{"formula": "Zn2SSe", "sg": "P-4m2", "case": "[001] axis strained uniaxially by -1.2%", "xc": "DFT-LDA", "average volume per atom [Å³/atom]": 20.2}
{"formula": "YScGaN3", "sg": "Cmmm", "xc": "PET-OMat-S (machine-learned potential)", "average volume per atom [Å³/atom]": 12.3}
{"formula": "GaAl3In2N6", "sg": "P3m1", "xc": "GGA-PBE", "average volume per atom [Å³/atom]": 12.6}
{"formula": "TaVH", "sg": "Cm", "xc": "MACE-MPA-0 (machine-learned potential)", "average volume per atom [Å³/atom]": 11.5}
{"formula": "SnSi3Ge4", "sg": "R3m", "case": "-1.5% isotropic strain within the (0001) plane", "xc": "GFN1-xTB (tight binding)", "average volume per atom [Å³/atom]": 23.8}
{"formula": "geikielite (MgTiO3)", "sg": "R-3", "xc": "PET-OMAD-S (machine-learned potential)", "average volume per atom [Å³/atom]": 10.2, "measured": "volume 10.25 Å³/atom (diffraction)"}
{"formula": "GaAlP2", "sg": "Cm", "case": "-0.8% isotropic strain within the (001) plane", "xc": "GGA-PBEsol", "average volume per atom [Å³/atom]": 20.1}
{"formula": "2H-tungsten diselenide", "case": "-1% isotropic strain within the (0001) plane", "xc": "PBE+D3(BJ)", "average volume per atom [Å³/atom]": 19.6, "measured": "unstrained WSe2 (P63/mmc): volume 20.15 Å³/atom (diffraction)"}
{"formula": "Fe2CoNi", "sg": "P4/mmm", "case": "+1% isotropic strain within the (001) plane", "xc": "PET-OMat-S (machine-learned potential)", "average volume per atom [Å³/atom]": 11.6}
{"formula": "Ti2Nb2Co5Ni", "sg": "P4/mmm", "xc": "GGA-PBE", "average volume per atom [Å³/atom]": 13.2}
{"formula": "Cu2CoSnS4 (copper cobalt tin sulfide)", "sg": "C2", "xc": "PET-OMat-S (machine-learned potential)", "average volume per atom [Å³/atom]": 19.8, "measured": "Cu2CoSnS4 (I-42m): volume 19.63 Å³/atom (diffraction)"}
{"formula": "B3As2Sb", "sg": "P3m1", "case": "-2.4% uniaxial strain along [0001]", "xc": "GGA-PBE", "average volume per atom [Å³/atom]": 15.1}